Calculated properties

We ran r²SCAN+SOC on tetrataenite (NiFe) ([100] axis strained uniaxially by -3%) and found that its total magnetic moment per atom is 1.7 μB/atom. Experiment gives unstrained Fe0.5Ni0.5 (alloy, Fm-3m) a saturation moment per atom of 1.65 μB (magnetisation).
When WZrO4 (Imm2) is calculated with PBEsol (remark: without LO-TO splitting), the highest phonon wavenumber at q = 0 (without LO–TO splitting) is 819 cm⁻¹.
When CdIn₂SiO₆ (R3̄) is calculated with PBEsol, the lowest zone-center optical phonon frequency (negative if imaginary) is 96.29 cm⁻¹, the ε∞ (isotropic average) is 4.839, the κl,avg (300 K) is 5.779 W/m-K, the lattice thermal conductivity perpendicular to the c axis at 300 K is 5.522 W/m-K, the phonon thermal conductivity along the c-axis at 300 K is 6.292 W/m-K and the isotropic average of the lattice thermal conductivity tensor at 300 K in the absence of isotopic disorder is 5.802 W/m-K.
When Zr₂VIn (P4/mmm) is calculated with HSE06, the volume is 20 Å^3/atom.
We ran PBEsol on HfPd₂P₂ (P3̄m1) and found that its bulk resistivity at room temperature is 21 micro-ohm cm.
We ran HSE06+D3(BJ) on ZrAuCl6 (P-1) (-1% biaxial strain in the (010) plane) and found that its DOS within ~0.2 eV of EF is 0.516 states/eV per atom, its E(ε) − E(0) is 1.198 meV per atom and its mean in-plane stress σ∥ (positive = tensile) is -0.789 GPa.
When VCrNi₈ (P4/m) is calculated with MACE-MPA-0 (machine-learned potential), the lowest zone-center optical phonon frequency (negative if imaginary) is 145.9 cm⁻¹.
We ran optB88-vdW on MoAu₂Ag (P4/mmm) (remark: doubtful: it includes the strain energy of another functional's geometry) and found that its formation energy from the elements is 0.1 eV atom⁻¹.